Calculated properties

At the r²SCAN level, PrPd₃Zn₂ (P6/mmm) shows a formation energy of -0.71 eV/atom.
According to r²SCAN, Sc₂Mo (Cmcm) has a formation energy of 0.19 eV/atom.
At the r2SCAN+rVV10 level, Zr₄NbTe₄ (I4/m) shows a formation energy of -0.94 eV/atom.
At the r²SCAN level, MgGaAlO₄ (P4₁22) shows a formation energy of -2.84 eV/atom.
At the r²SCAN level, MnCu₅ (C2/m) shows a formation energy of 0.00 eV/atom.
At the r²SCAN level, KAg₂PS₄ (I4̄2m) shows a formation energy of -0.60 eV/atom.
According to GGA-PBEsol, Ca₄Zn₃Si (Pmm2) has a formation energy of -0.30 eV/atom.
At the r²SCAN level, La₂SbO₂ (I4/mmm) shows a formation energy of -2.95 eV/atom.
According to r²SCAN, Cu₃Pt₃S₈ (R3̄m) has a formation energy of -0.39 eV/atom.
According to HSE, Sc2SiS (Cmcm) has a formation energy of -1.45 eV/atom.
According to r²SCAN, Hf3ZrO (Cm) has a formation energy of -1.14 eV/atom.
At the r2SCAN+U+rVV10 level, Cu₃MgFe₂O₈ (R3̄m) shows a formation energy of -1.41 eV/atom.
At the r²SCAN level, CaZrSi₂O₇ (C2) shows a formation energy of -3.35 eV/atom.
According to r²SCAN, CePt₃Al₂ (P6/mmm) has a formation energy of -1.14 eV/atom.
According to r²SCAN, Hf₃B₃C (Cmcm) has a formation energy of -0.98 eV/atom.
At the r²SCAN level, HgZnGeS₄ (I4̄) shows a formation energy of -0.51 eV/atom.
According to r²SCAN, Ni₇MnS₁₆ (R3̄) has a formation energy of -0.46 eV/atom.
Measurements on V5O9 (P-1) find a formation enthalpy of -3393 kJ/mol (powder, 298.15 K, combustion calorimetry). According to r²SCAN, Magnéli phase V₅O₉ (P1̄) has a formation energy of -2.67 eV/atom.
In experiments on BeO (P63mc), the formation enthalpy is -143.1 kcal/mol (298 K). According to r²SCAN, beryllium oxide (BeO) (F4̄3m) has a formation energy of -2.97 eV/atom.
At the r²SCAN level, ZrNi₄In (F4̄3m) shows a formation energy of -0.38 eV/atom.
According to r²SCAN, BiMg₂O₄ (Fd3̄m) has a formation energy of -2.13 eV/atom.
At the r2SCAN+rVV10 level, InAlBi₂ (I4̄2d) shows a formation energy of -0.01 eV/atom.
At the r2SCAN+U level, CuAs₂O₆ (C2/m) shows a formation energy of -1.27 eV/atom.
At the r2SCAN+rVV10 level, Sc₂RuGeSi (C2/m) shows a formation energy of -0.95 eV/atom.